{"formula": "In₃GaSeS₃", "sg": "Pm", "case": "-1% biaxial strain in the (001) plane", "xc": "HISS+SOC", "calculated E_g (direct) [eV]": 2.995}
{"formula": "double perovskite Cs₂NaInCl₆", "xc": "DFT-PBEsol", "average volume per atom [Å³ per atom]": 28.9}
{"formula": "RhPI₂", "sg": "P3m1", "xc": "HSE06+D3(BJ)", "average volume per atom [Å³ per atom]": 24.5}
{"formula": "V₂Nb₂CN₃", "sg": "P4mm", "case": "on the lattice of Ti2Nb2CN3", "xc": "WC", "density of states within about 0.2 eV of the Fermi energy [states/eV per atom]": 0.757}
{"formula": "rutile GeO₂", "case": "-2.25% biaxial strain in the (110) plane", "xc": "DFT (LDA)", "static ε_r": 12.7, "measured": "unstrained GeO2 (P42/mnm): static permittivity 14.5 (single crystal, in the basal plane, infrared reflectance)"}
{"formula": "PbWF₆", "sg": "Fm3̄m", "xc": "DFT-r2SCAN", "average volume per atom [Å³ per atom]": 21.6}
{"formula": "Cs₂NaAlF₆", "sg": "Fm3̄m", "xc": "MS0", "calculated energy gap [eV]": 7.86}
{"formula": "H₂InCl₅", "sg": "P1", "xc": "r2SCAN+D3(BJ)+SOC", "average volume per atom [Å³ per atom]": 24.0}
{"formula": "2H-CrS₂", "xc": "r2SCAN+rVV10", "remark": "doubtful: a missing or small moment may come from starting with too little spin, or none", "calculated energy gap [eV]": 0.56}
{"formula": "PtNi₂", "sg": "Cmcm", "xc": "r2SCAN-L", "density of states within about 0.2 eV of the Fermi energy [states/eV per atom]": 1.288, "degree of spin polarisation around E_F [%]": -76.58, "largest on-site spin moment [Bohr magnetons]": 0.781}
{"formula": "K₂WO₄", "sg": "Fd3̄m", "xc": "DFT-PBEsol", "average volume per atom [Å³ per atom]": 17.5, "measured": "K2WO4 (C2/m): volume 18.36 Å³/atom (diffraction)"}
{"formula": "Cs₂AgGaF₆", "sg": "Fm3̄m", "xc": "DFT-PBEsol", "maximum zone-centre phonon frequency ω_max of the modelled cell [cm-1]": 495.7}
{"formula": "Cr2NiPtN", "sg": "P4/mmm", "xc": "DFT-HSE06", "density of states within about 0.4 eV of the Fermi energy [states/eV per atom]": 0.445, "degree of spin polarisation around E_F [%]": 29.04, "largest on-site spin moment [Bohr magnetons]": 2.962}
{"formula": "hexagonal WC", "case": "+0.8% uniaxial strain along [0001]", "xc": "DFT-HSE06", "calculated energy gap [eV]": 0.00, "measured": "unstrained WC (P-6m2): band gap 0 eV (a metal, no gap)"}
{"formula": "SrB₂SiS₆", "sg": "P1", "xc": "MACE-MPA-0 (machine-learned potential)", "wavenumber of the lowest-lying optical phonon at the Brillouin zone centre (negative if imaginary) [cm-1]": 70.50}
{"formula": "MoCo₈", "sg": "I4/mmm", "xc": "DFT-PBEsol", "isotropic aggregate V_S [km s⁻¹]": 3.542, "Debye temperature derived from elastic moduli [K]": 533.2}